Computed values

According to r2SCAN, Ti2RuNiBi2 [I-42d, No. 122] (biaxial ε∥ = +0.8%, (001) plane) has a calculated Eg^dir of 0.622 eV.
At the r2SCAN level, RbKSrCr2O8 [R3m, No. 160] ((0001) in-plane biaxial strain of +4.5%, no out-of-plane cell relaxation) shows an electron band mass of 3.17 m_0.
According to r2SCAN, Lu2Si2O7 [Fd-3m, No. 227] has an electron band mass of 1.22 m_0.
At the PBEsol level, AgCu2O4 [Imma, No. 74] (biaxial ε∥ = -0.5%, (010) plane) shows a spectral reflectance at 589 nm of 39.90 %, a refractive index at 589 nm of 2.605, a k at 589 nm of 2.083, a refractive index at 193 nm of 1.531 and a k at 193 nm of 1.339.
According to HSE06, LaNbCo4 [F-43m, No. 216] has a calculated bandgap of 0.00 eV.
According to rVV10, NiCl2 [P21/c] (remark: doubtful: it relaxed to a cell whose proportions differ from the given one's by over 8%) has a bulk modulus B0 of 27 GPa. Measurements on NiCl2 (R-3m) find a bulk modulus of 25.3 GPa.
According to rMS-RPBEl, Mg2Y6N [Fm-3m, No. 225] has a density of states N(E) averaged over approximately EF ± 0.2 eV of 0.954 states/eV per atom.
At the r2SCAN level, Mn3Fe2Co2 [R3m, No. 160] shows a mean atomic volume of 10.1 Å3/atom.
According to r2SCAN, AgSnGe2Te4 [P2/m, No. 10] has a mean atomic volume of 27.2 Å3/atom.
At the evGW@r²SCAN level, MgLiCuGeSTe3 [P1, No. 1] shows a calculated bandgap of 1.61 eV.
According to MACE-MPA-0 (machine-learned potential), NaO2Cl [C2/c, No. 15] has a bulk modulus B0 of 22 GPa.
At the HSEsol level, In3Se [Imm2, No. 44] shows a mean atomic volume of 26.0 Å3/atom.
At the N12 level, Zr4Fe2IrRh [P4/mmm, No. 123] shows a density of states N(E) averaged over approximately EF ± 0.2 eV of 0.687 states/eV per atom, a spin polarisation in the vicinity of the Fermi level of 28.50 % and a highest spin moment of any atom of 1.259 Bohr magnetons.
At the MACE-MPA-0 (machine-learned potential) level, AuCuO [Cmcm, No. 63] (remark: doubtful: it relaxed to a cell whose proportions differ from the given one's by over 8%; without LO-TO splitting) shows a highest Γ-point phonon frequency of 525 cm⁻¹.
According to PET-MAD-S 1.6 (machine-learned potential), Al6Sb5As [Cm, No. 8] has a polycrystalline shear modulus in the Voigt-Reuss-Hill approximation of 28.84 GPa, a Hill Young's modulus EH of 73.25 GPa, a Hill-averaged Poisson ratio of 0.270, a Vickers hardness HV from an empirical formula of 4.355 GPa, an isotropic aggregate VP of 4.708 km/s and a vt (polycrystal) of 2.643 km/s.
At the HSE06 level, Cs2Zn2SbP [P-6m2, No. 187] (P-6m2 ordering, 0% unlike pairs) shows a calculated bandgap of 0.41 eV.
At the PET-OMat-S (machine-learned potential) level, PbCaFeN2 [C2/m, No. 12] shows a lowest q = 0 optical phonon frequency ν_opt (minus sign if imaginary) of 50.86 cm⁻¹.
According to PBEsol+D3(BJ), Hg2GeTe4 [I-42m, No. 121] has a hole effective mass (harmonic mean over directions) of 0.129 m_0. In the lab, Hg2GeTe4 (I-4) shows a hole mass of 0.21 m_e (polycrystal, 323 K, density-of-states mass from Seebeck and Hall data).
According to MACE-MPA-0+D3(BJ) (machine-learned potential), H4Hg2P2BrCl [Pmm2, No. 25] (remark: without LO-TO splitting) has a highest Γ-point phonon frequency of 2343 cm⁻¹.
According to PBEsol, MgIrF6 [R-3, No. 148] has a net magnetization of 0.12 μ_B/atom.
At the HSE06+D3 level, C2H3P [Cmc21, No. 36] (at 1.5 gigapascals) shows a calculated bandgap of 4.21 eV.
According to r2SCAN, Ca2CdPBi [Cmc21, No. 36] (uniaxial [100] strain of -2.25%) has a mean atomic volume of 26.9 Å3/atom.
According to TASK, SiH3F [P21/c, No. 14] has an electron band mass of 1.21 m_0.
According to HSE06, rhombohedral perovskite LaAlO3 (sheared by +1.5% between the [0001] and [11-20] axes) has a calculated Eg^dir of 5.192 eV and a median photon energy of the optical transitions of 10.67 eV. In experiments on unstrained LaAlO3 (R-3c), the band gap is 5.6 eV (single crystal, optical measurement).
According to MACE-MPA-0 (machine-learned potential), Al2SnGeO7 [Cm, No. 8] has a ΔHf of -2.35 eV per atom.
At the HSE06 level, Ca2NiCd3Ga4 [P-4m2] (on the lattice of Ca2NiAu3Ga4) (remark: doubtful) shows a density of states N(E) averaged over approximately EF ± 0.2 eV of 0.412 states/eV per atom.
At the r2SCAN level, LaWO4 [I41/a, No. 88] shows a ΔHf of -2.87 eV per atom.
At the PET-OMat-S (machine-learned potential) level, MoP [P63/mmc] (+2% biaxial strain in the (0001) plane) shows a mean atomic volume of 14.9 Å3/atom. In experiments on unstrained MoP (P-6m2), the volume is 14.35 Å³/atom (diffraction).
According to r2SCAN, SnGe5Se5Te [P2/m, No. 10] (at 3 gigapascals) has a mean atomic volume of 22.7 Å3/atom.
At the DD-r²SCANH level, MgZn5S4Se2 [P3m1, No. 156] (at 4 gigapascals) shows a calculated Eg^dir of 3.420 eV.
According to r2SCAN, rutile VO2 has a mean atomic volume of 9.8 Å3/atom. In experiments on VO2 (P42/mnm), the volume is 9.77 Å³/atom (diffraction).
At the MACE-MPA-0 (machine-learned potential) level, InAl5As3Bi3 [P3m1, No. 156] shows an elastic stiffness c44 of 17.44 GPa, a Hill-averaged Poisson ratio of 0.330, an isotropic aggregate VP of 3.793 km/s, a vt (polycrystal) of 1.910 km/s and a Debye temperature ΘD from the average sound velocity of 207.1 K.